With rVV10, we obtain for NaNbOCl$_4$ [C2, monoclinic] a ΔH$_f$ of -1.92 eV/atom.

With r²SCAN+D3(BJ)-ATM, we obtain for LiVSe3 [Cm] a ΔH$_f$ of -0.75 eV/atom.

With LDA, we obtain for BaSrGe$_4$P$_4$ [P2/m, monoclinic] a calculated band gap E$_g$ of 0.00 eV.

With AM05, we obtain for Ag$_2$HgSnS$_3$Se [Cm, monoclinic] (under uniaxial strain of +1% in the [010] direction) an energy difference ΔE with respect to the unstrained lattice of 0.329 meV per atom and a uniaxial stress (tension positive) of 0.434 GPa.

Calculations on LaCo$_5$Al$_2$ [I4/mmm, tetragonal] with r²SCAN (remark: without LO-TO splitting) yield a highest phonon wavenumber at q = 0 (without LO–TO splitting) of 359 cm-1.

Calculations on CuBiS2 [Pnma] (at 4.5 GPa) with PBEsol yield a frequency of the lowest Γ-point optical mode (negative values denote imaginary frequencies) of 22.03 cm-1, a lattice thermal conductivity (κ$_{xx}$ + κ$_{yy}$ + κ$_{zz}$)/3 at room temperature of 3.124 W/(m·K) and a κ$_l$,avg (300 K, no isotope scattering) of 3.133 W/(m·K). Measurements on CuBiS2 (Pnma) at ambient pressure find a thermal conductivity of 0.5 W/(m K) (300 K).

Calculations on BaTiN2 [I-42d] with SOGGA yield an atomic volume of 16.4 Å3/atom.

With HSE06, we obtain for GeSi$_2$ [Imma, orthorhombic] (under uniaxial strain of -0.5% in the [010] direction) a calculated band gap E$_g$ of 1.02 eV.